We ran r2SCAN+rVV10 on Bi2MnTe4 (R-3m) and found that its calculated VBM–CBM gap is 0.9 eV. When Bi2MnTe4 (R-3m) is measured, the band gap is 0.17 eV (single crystal, 30 K, infrared interband onset).
When Hf3Ti2BeSb3 (P63/mcm) (no spin) is calculated with r2SCAN+rVV10, the volumetric mass density is 10.07 g/cm^3, the cohesive energy E_c is 5.32 eV per atom and the density of states at the Fermi energy is 0.347 per eV per atom.
When C₄Si₄Zn (P3̄m1) is calculated with r²SCAN, the shear modulus is 67 GPa and the elastic modulus (E) is 180 GPa.
When Ti2MoCu (P4/mmm) is calculated with r²SCAN, the bulk elastic modulus is 152 GPa.
We ran HSE on Al₂Ge₃O₉ (C2/c) and found that its heat of formation is -2.2 eV per atom.
We ran r2SCAN+U on Cu₃KO₂ (I4₁/acd) and found that its calculated VBM–CBM gap is 2.1 eV.
When Al₁₄F₄₈MgNiTl₂ (R3m) (temperature: 300) is calculated with Boltzmann equation in r2SCAN, the mean phonon Γ/ω (r2SCAN, 300 K) is 1.9 % and the relative coherence contribution to the lattice thermal conductivity at 300 K (BTE, r2SCAN) is 31.35 %.
We ran r²SCAN on the (010) O₂SnZn surface (Pca2₁) and found that its surface energy is 0.1 J/m2.